Sn replacing P (site 4 of 5) in triclinic In$_6$P$_5$Sb [P1, #1] (1 in 15) was studied in DFT-r2SCAN, where its calculated largest E$_g$ near the Fermi energy equals 0.231 eV and its calculated HOMO-LUMO gap equals 0.000 eV. In the lab, In6P5Sb (alloy, F-43m) shows a band gap of 1.03 eV (film, 10 K, fit to optical absorption spectrum).
Within DFT-HSE06, a neutral Sb vacancy in tellurantimony (antimony telluride) (35-atom cell) is found to have a calculated largest E$_g$ near the Fermi energy of 0.524 eV, a total spin moment per cell of 1 μB and a highest spin magnetic moment among all atomic sites of 0.061 μB. As measured, undoped Sb2Te3 (R-3m) has a band gap of 0.3 eV (300 K).
Within mBJ, Zr replacing Nb (site 2 of 2) in monoclinic LaNb$_2$O$_8$Y [C2, #5] (25% Zr) is found to have a calculated largest E$_g$ near the Fermi energy of 3.537 eV and a calculated HOMO-LUMO gap of 0.225 eV.
Hg substituting for Al in K2AlF5 [P4/mmm] (1 in 4) was studied in HSE06@PBE, where its calculated largest E$_g$ near the Fermi energy equals 4.399 eV, its calculated HOMO-LUMO gap equals 2.156 eV, its total spin moment per cell equals 1 μB and its highest spin magnetic moment among all atomic sites equals 0.306 μB.
Si replacing N (site 6 of 6) in trigonal AlGa$_5$N$_6$ [P3m1, #156] (5.56% Si) was studied in DFT (LDA) (remark: doubtful: the moment doesn't fit the electron count, so bands are partly filled on this k-mesh), where its calculated largest E$_g$ near the Fermi energy equals 0.687 eV and its calculated HOMO-LUMO gap equals 0.000 eV.
A substitutional Al atom in cubic carbon [Ia$\bar{3}$, #206] (1 in 32) was studied in vdW-DF-C09, where its calculated largest E$_g$ near the Fermi energy equals 1.613 eV and its calculated HOMO-LUMO gap equals 0.000 eV. Measurements on undoped C (diamond, Fd-3m) find a band gap of 5.4 eV (0 K).
Within revPBE, Cu2O [P42/nnm] (under +0.8% of biaxial strain in the (001) plane) is found to have a calculated largest E$_g$ near the Fermi energy of 0.531 eV and a calculated HOMO-LUMO gap of 0.531 eV. When unstrained Cu2O (phase not stated) is measured, the band gap is 2.17 eV (4.2 K, direct, parity-forbidden transition, optical absorption).
Cs2Rb2Cl3Br [Pmm2] (under +0.8% of biaxial strain in the (100) plane ({110} on the underlying tetragonal axes)) was studied in DFT-r2SCAN, where its calculated largest E$_g$ near the Fermi energy equals 5.270 eV and its calculated HOMO-LUMO gap equals 5.270 eV.